| formula | symmetry | case | method | remark | result | experimental value |
|---|---|---|---|---|---|---|
| rhombohedral LaSbFe$_{2}$O$_{6}$ | R3, rhombohedral | - | DFT (PBE) | - | volume 12.0 Å³ per atom | - |
| trigonal PtVS$_{4}$ | P$\bar{3}$m1, trigonal | at the lattice parameters of SnPtS$_{4}$ | DFT-LDA | - | net magnetic moment 0.18 μB per atom | - |
| tetragonal ordered CoSi$_{0.5}$Ge$_{0.5}$ | P4/mmm, tetragonal | [110] axis strained by +2%, remaining dimensions unchanged | r2SCAN meta-GGA | - | net magnetic moment 0.46 μB per atom | - |
| trigonal ZnCdCaS$_{3}$ | P3m1, trigonal | - | vdW-DF-C09 | - | calculated band gap 1.62 eV | - |
| trigonal Hg$_{2}$Cd$_{4}$SSe$_{5}$ | P3m1, trigonal | +1.6% isotropic strain within the (11$\bar{2}$0) plane | DFT (PBE) | - | volume 29.8 Å³ per atom | - |
| cubic tungsten trioxide | Pm$\bar{3}$m, cubic | uniaxial [110] strain of -3% | DFT (PBE) | doubtful | hole mass (harmonic mean over directions) 1.722 m_e | - |
| rhombohedral GaHgTe$_{2}$ | R$\bar{3}$m, rhombohedral | - | PET-OMat-S (machine-learned potential) | - | formation energy -0.11 eV per atom | - |
| orthorhombic ScSbSeTe$_{2}$ | Imm2, orthorhombic | - | MACE-MPA-0 (machine-learned potential) | without LO-TO splitting | highest zone-center phonon frequency 187 cm⁻¹ | - |
| zinc indium sulfide | - | nanosheet, in-plane strain: +1.2%, biaxial | DFT (PBEsol) | doubtful | work function 4.60 eV | - |
| tetragonal In$_{4}$Pd$_{3}$ | I4/mmm, tetragonal | - | PET-OMat-S (machine-learned potential) | doubtful: it relaxed to a cell whose proportions differ from the given one's by over 8% | volume 19.5 Å³ per atom | - |
| perovskite AlTi$_{3}$C | - | - | DFT-LDA | - | density of states within about 0.2 eV of the Fermi level 0.564 states/eV per atom | - |
| SrPbTi2O6 | I4mm | - | PBEsol+U | doubtful | mean electron effective mass 0.78 electron masses | - |
| trigonal Ge$_{2}$PbC$_{3}$ | P3m1, trigonal | - | r²SCAN+rVV10 | - | density of states within about 0.2 eV of the Fermi level 0.171 states/eV per atom | - |
| cubic manganese selenide | Fm$\bar{3}$m, cubic | - | MACE-MPA-0 (machine-learned potential) | not the ground state | volume 20.1 Å³ per atom | volume = 20.66 Å³/atom (diffraction) |
| trigonal Nb$_{2}$Ta$_{2}$CN$_{3}$ | P3m1, trigonal | +1% isotropic strain within the (0001) plane | DFT (PBE) | - | strain normal to the (0001) plane -0.511 % | - |
| rocksalt magnesium sulfide | - | - | DFT (PBE) | - | bulk modulus 75 GPa | bulk modulus = 78.9 GPa |
| CuZn2GaS4 | I-42m | -0.75% uniaxial strain along [001] | r²SCANh | - | calculated smallest direct gap 2.549 eV | - |
| trigonal copper magnesium tin sulfide | P$\bar{3}$m1, trigonal | - | MACE-MPA-0 (machine-learned potential) | - | volume 23.7 Å³ per atom | - |
| trigonal copper gallium oxide | P3m1, trigonal | - | SevenNet-l3i5 (machine-learned potential) | - | lowest optical phonon at the zone centre (negative if imaginary) 54.40 cm⁻¹ | - |
| rhombohedral SnSc$_{2}$BaO$_{6}$ | R32, rhombohedral | under 12 GPa pressure | DFT (PBEsol) | - | volume 12.2 Å³ per atom | - |
| orthorhombic ordered Sc$_{0.5}$In$_{0.5}$N | Pmm2, orthorhombic | +0.75% isotropic strain within the (001) plane | DFT (PBE) | - | mean electron effective mass 0.22 electron masses | - |
| orthorhombic Zn$_{2}$MgS$_{3}$ | Imm2, orthorhombic | - | DFT-LDA | - | lowest optical phonon at the zone centre (negative if imaginary) 85.63 cm⁻¹; mean electronic relative permittivity 5.383; long-wavelength refractive index (mean over directions) 2.320 | - |
| BaTiS3 | R3m | - | SCAN | without LO-TO splitting | highest zone-center phonon frequency 327 cm⁻¹ | BaTiS3 (hexagonal room-temperature phase, P63cm): highest zone-centre phonon = 385 cm⁻¹ (300 K, polarized Raman) |
| monoclinic ordered Na$_{0.5}$Li$_{0.5}$Pd$_{3}$ | C2/m, monoclinic | (001)-plane biaxial strain: +2%, cell clamped out of plane | r2SCAN meta-GGA | - | density of states within about 0.2 eV of the Fermi level 1.105 states/eV per atom; energy relative to the unstrained cell 9.141 meV/atom; mean in-plane stress, positive in tension 4.793 GPa | - |